DFT results

| Crystal | Symmetry | System | measured | Method | Remark | Result |
|---|---|---|---|---|---|---|
| BiCrCl6 | C2 | spins up-up-down | - | SOGGA | - | largest local spin magnetic moment μ_spin 2.854 μB; ΔE relative to the FM-initialised state -1.723 meV per Cr atom |
| TiVPtS6 | Cm | -3% biaxial strain in the (010) plane | - | rev-vdW-DF2 | - | largest local spin magnetic moment μ_spin 0.907 μB; strain energy Es 11.88 meV per atom; average in-plane stress (σxx + σyy)/2 (tensile > 0) -3.507 GPa |
| CsMnBr3 (cesium manganese bromide) | P63/mmc | (0001) in-plane biaxial strain of +1% | unstrained CsMnBr3 (CsNiCl3 type, P63/mmc): ordered moment = 3.5 μB (for Mn, 4.5 K) | HSE06 | not the ground state | largest local spin magnetic moment μ_spin 4.619 μB |
| TiFeRhGe (titanium iron rhodium germanide) | F-43m | keeping the MnFeRhGe lattice | - | PBEsol | - | largest local spin magnetic moment μ_spin 0.929 μB |
| MnRe2O8 (manganese rhenium oxide) | P-3m1 | +1.5% (0001) biaxial strain, out-of-plane dimension fixed | - | r2SCAN+rVV10 | not the ground state | largest local spin magnetic moment μ_spin 4.319 μB; strain energy Es 2.319 meV per atom; average in-plane stress (σxx + σyy)/2 (tensile > 0) 1.514 GPa |
| SrNiF4 (strontium nickel fluoride) | Cmcm | - | - | WC | - | largest local spin magnetic moment μ_spin 1.716 μB |
| Ba2LaRuO6 (barium lanthanum ruthenium oxide) | R-3 | +0.8% [1-100] uniaxial strain | unstrained Ba2LaRuO6 (P-1): ordered moment = 1.96 μB (powder, for Ru, neutron diffraction) | TASK | - | largest local spin magnetic moment μ_spin 2.176 μB |
| Ti3VO8 (titanium vanadium oxide) | Immm | (100) in-plane biaxial strain of +0.75% | - | HSE06 | - | largest local spin magnetic moment μ_spin 0.982 μB |
| Sr2LuFeO6 (strontium lutetium iron oxide) | Fm-3m | - | - | r2SCAN | not the ground state | largest local spin magnetic moment μ_spin 2.567 μB |
| AgNiI4 (silver nickel iodide) | C2 | +1.5% shear deformation between [010] and [100] | - | HSE06 | - | largest local spin magnetic moment μ_spin 1.522 μB |
| C16H24F4CuN2 | C2 | - | - | N12 | - | largest local spin magnetic moment μ_spin 0.634 μB |
| K2FeF5 | P4/mmm | - | K2FeF5 (Pna21): ordered moment = 3 μB (for Fe, extrapolated to 0 K) | LDA+U | - | largest local spin magnetic moment μ_spin 4.263 μB |
| U3ReO12 (uranium rhenium oxide) | Im-3m | (110) in-plane biaxial strain of +1.5% | - | LDA+U | - | largest local spin magnetic moment μ_spin 0.810 μB |
| Mg4La2NdPd4 intermetallic | Immm | keeping the Mg4La2NdAg4 lattice | - | PBEsol | - | largest local spin magnetic moment μ_spin 3.247 μB |
| VAu3 intermetallic | Pm-3m | - | - | LDA | - | largest local spin magnetic moment μ_spin 2.312 μB |
| Hf1 Mo1 O8 Ti1 Zr1 | P222 | +1.6% [010] uniaxial strain | - | r2SCAN+D3(BJ) | - | largest local spin magnetic moment μ_spin 1.189 μB; strain energy Es 2.453 meV per atom; uniaxial normal stress (compression negative) 4.510 GPa |
| cubic perovskite SrFeO3 | Pm-3m | spins up-up-down | SrFeO3 (cubic perovskite, Pm-3m): ordered moment = 2.7 μB (for Fe, 77 K, stoichiometric, helical order) | r2SCAN | - | largest local spin magnetic moment μ_spin 3.177 μB; total energy with respect to the ferromagnetically initialised state 242.9 meV per Fe atom |
| Na2CdMnCl6 (sodium cadmium manganese chloride) | R3 | - | - | vdW-DF-cx | - | largest local spin magnetic moment μ_spin 4.559 μB |
| NaNiO2 (sodium nickel oxide) | P2/c | - | NaNiO2 (monoclinic Jahn-Teller distorted layered structure, C2/m): ordered moment = 1 μB (powder, for Ni, neutron diffraction) | HSE06 | - | largest local spin magnetic moment μ_spin 0.886 μB |
| MnGa2S2Se2 | P1 | - | - | LDA+U | - | largest local spin magnetic moment μ_spin 4.498 μB |
| Cu1 O6 Se1 Sr2 | I4/m | keeping the Sr2CuTeO6 lattice | - | PBEsol | - | largest local spin magnetic moment μ_spin 0.526 μB |
| TiHf2VO8 (titanium hafnium vanadium oxide) | C222 | keeping the TiHf2NbO8 lattice | - | HSE06 | - | largest local spin magnetic moment μ_spin 0.901 μB |
| O4 Si1 U1 | I41/amd | - | - | HSE06 | - | largest local spin magnetic moment μ_spin 1.692 μB |
| Ag1 I6 Mn1 Sn1 Tl1 | R3 | - | - | WC | - | largest local spin magnetic moment μ_spin 4.340 μB |
| As2 Cu1 Mg2 O8 | P-1 | - | - | HSE06 | - | largest local spin magnetic moment μ_spin 0.743 μB |
| Y2MnZrS6 (yttrium manganese zirconium sulfide) | R3 | (10-10) in-plane biaxial strain of +1.6% | - | HSE06 | - | largest local spin magnetic moment μ_spin 4.521 μB; strain energy Es 3.462 meV per atom; average in-plane stress (σxx + σyy)/2 (tensile > 0) 1.568 GPa |
| BaCu3O4 (barium copper oxide) | Cmmm | +2.25% [001] uniaxial strain, lateral dimensions fixed | - | HSE06 | doubtful | largest local spin magnetic moment μ_spin 0.647 μB |
| BaMnOsO6 (barium manganese osmium oxide) | P312 | (0001) in-plane biaxial strain of -3% | - | r2SCAN | - | largest local spin magnetic moment μ_spin 2.808 μB; strain energy Es 20.77 meV per atom; average in-plane stress (σxx + σyy)/2 (tensile > 0) -7.689 GPa |
| VAu4 intermetallic | C2/m | +3.6% shear deformation between [010] and [100] | unstrained VAu4 (I4/m): ordered moment = 1 μB (for V, pulsed-field magnetization) | HSE06 | doubtful: the result may have an error that comes from the set-up or the analysis | largest local spin magnetic moment μ_spin 2.552 μB |
| Cl1 Cr2 I1 Se2 | Pmm2 | (001) in-plane biaxial strain of +1% | - | LDA+U | - | largest local spin magnetic moment μ_spin 3.102 μB |
| Ba1 Ca1 Ga1 O6 Ru1 | F-43m | - | - | HSE06 | not the ground state | largest local spin magnetic moment μ_spin 1.789 μB |
| Co1 Cu1 O7 P2 | C2 | - | - | TASK | - | largest local spin magnetic moment μ_spin 2.925 μB |